DFT results

8H-ZnS [P6₃mc] / DFT-r2SCAN / static dielectric constant 8; vs measured: ZnS (F-43m): static permittivity 8.9 (300 K, oscillator fit to infrared reflectivity)
AlBN₂ [P4̄m2] / PET-OMat-S+D3(BJ) (machine-learned potential) / volume 8 Å³ per atom